Computed values

When TiPtAl [P63/mmc] is calculated with WC, the electronic density of states near the Fermi level (within about 0.4 eV) is 0.758 states/eV per atom. When Cr2InTe4 [I41/amd] is calculated with PBEsol, the lattice parameter a is 8.225 Å and the c-axis lattice parameter is 11.62 Å. When Zr2Ge(10-10) [P-62m] (12.8 Å film) is calculated with SOGGA (remark: doubtful: it includes the strain energy of another functional's geometry), the surface energy σ is 2.13 J m-2. When the (100) surface of Ga3N2P [Imm2] (10.2 Å film) is calculated with r2SCAN, the calculated Eg (direct) is 1.996 eV. We ran r2SCAN on a neutral Sb-on-Pd antisite defect (Sb_Pd) in LaPdNiSb2 [P4/nmm] (30-atom cell) and found that its electronic density of states near the Fermi level (within about 0.4 eV) is 0.409 states/eV per atom. When a Ti-for-Mn substitution (Ti_Mn) in TaMn4Rh [F-43m] (1 in 16) is calculated with HISS (remark: doubtful: the cell isn't fully relaxed), the electronic density of states near the Fermi level (within about 0.4 eV) is 0.491 states/eV per atom. We ran PBEsol on Ta3VO10 [P1] and found that its formation enthalpy is -2.68 eV/atom. We ran PBEsol on a neutral V vacancy in V2RhPt [Cmmm] (32-atom cell) and found that its electronic density of states near the Fermi level (within about 0.4 eV) is 0.967 states/eV per atom. When the (110) surface of Mg2La3In [P4/mmm] (5.5 Å film) is calculated with HISS (remark: doubtful: it includes the strain energy of another functional's geometry), the surface energy σ is 0.86 J m-2. When Sr3Zn3Ga(010) [P-1] (11.1 Å film) is calculated with rev-vdW-DF2 (remark: doubtful: it includes the strain energy of another functional's geometry), the surface energy σ is 0.51 J m-2. We ran r2SCAN on IrNi4Zn5(110) [P4/mmm] (8.3 Å film) (remark: doubtful: it includes the strain energy of another functional's geometry) and found that its surface energy σ is 1.70 J m-2. When Co2Pt3Ni4 [C2/m] is calculated with r2SCAN, the electronic density of states near the Fermi level (within about 0.4 eV) is 0.881 states/eV per atom, the degree of spin polarisation around EF is -67.89 % and the maximum atom-resolved spin moment is 2.123 μ_B. When Mg2GeO4(001) [Fddd] (10.8 Å film) is calculated with r2SCAN+D3(BJ)-ATM, the IP is 7.05 eV. When a sheet of NbMo2S2Se4 [Cm] (2 layers) is calculated with rVV10, the electron work function is 5.69 eV. When the (100) surface of BaSr4Ca8 [C2/m] (6.3 Å film) is calculated with LDA (remark: doubtful: it includes the strain energy of another functional's geometry), the surface energy σ is 0.76 J m-2. We ran PET-OMat-S (machine-learned potential) on NiSiO3 [C2/c] and found that its compression modulus is 109 GPa. We ran PBEsol on a neutral interstitial H atom (H_i) in Ti2InN [R3m] (28-atom cell, from the pure elements) and found that its formation energy E_f is -0.23 eV. When YPd3Au4(100) [Immm] (5.9 Å film) is calculated with PET-OMat-S (machine-learned potential), the surface energy σ is 1.20 J m-2. When a neutral Ti-on-Sr antisite defect (Ti_Sr) in cubic SrTiO3 (40-atom cell) is calculated with HSE06 (remark: doubtful: the cell's symmetry or starting geometry may have kept it from a lower structure), the calculated max. energy gap near EF is 1.684 eV, the calculated E_LUMO − E_HOMO is 1.471 eV, the M_tot per cell is 2 μ_B and the maximum atom-resolved spin moment is 1.703 μ_B. In experiments on undoped SrTiO3 (perovskite, Pm-3m), the band gap is 3.3 eV. When a Hf-for-Nb substitution (Hf_Nb) in NbW6Mo [Cmmm] (1 in 4) is calculated with HSE06, the electronic density of states near the Fermi level (within about 0.4 eV) is 0.320 states/eV per atom. When a neutral vacancy on the Ba sublattice (V_Ba) (10-fold site) in Ba2MnS3 [Pnma] (48-atom cell, from the pure elements) is calculated with r2SCAN (remark: not the ground state), the formation energy E_f is 6.40 eV. When InPd4Sb3(010) [Imm2] (5.6 Å film) is calculated with MS-B86bl, the electron work function is 4.58 eV. When ScRhCoSi2 [I-4m2] is calculated with PBEsol, the electronic density of states near the Fermi level (within about 0.2 eV) is 0.473 states/eV per atom. When VW5Mo6(001) [Immm] (19.9 Å film) is calculated with HISS, the electron work function is 4.85 eV. When a Li-for-Au substitution (Li_Au) in Nb6RuAu [Pm-3] (1 in 4) is calculated with PBEsol, the electronic density of states near the Fermi level (within about 0.4 eV) is 0.805 states/eV per atom. We ran rev-vdW-DF2+U on MgTm [Pm-3m] and found that its calculated bandgap is 0.00 eV. When TaBSe [R-3m] is calculated with r2SCAN+D3(BJ), the lattice parameter a is 3.241 Å, the c-axis lattice parameter is 29.50 Å, the theoretical density is 10.05 g/cm³, the average nearest-neighbour interatomic distance is 2.288 Å and the average interlayer spacing is 9.833 Å. When MgY2Zn2Cd2 [C2/m] is calculated with PET-MAD-S 1.6 (machine-learned potential), the transverse elastic wave velocity in the polycrystal is 2.155 km/s and the θD from elastic constants is 255.5 K. We ran HSE06 on a (110)-oriented slab of YSc2Cu (about 8 Å thick (on the ordered crystal's own axes), with Li for the outermost Sc) and found that its calculated bandgap is 0.00 eV. We ran PET-OMat-S (machine-learned potential) on CoPd3Zr2Si4 [C222] and found that its V/N is 15.4 Å³/atom. We ran r2SCAN on a Se-for-P substitution (Se_P) (site 3 of 10) in BaSi7P10 [P1] (1 in 20) and found that its calculated max. energy gap near EF is 0.866 eV and its calculated E_LUMO − E_HOMO is 0.000 eV. We ran HSE06+D3(BJ) on a sheet of HfVS2Se2 [Cm] (1 layer) and found that its electronic density of states near the Fermi level (within about 0.2 eV) is 0.186 states/eV per atom, its degree of spin polarisation around EF is 50.98 % and its maximum atom-resolved spin moment is 1.546 μ_B.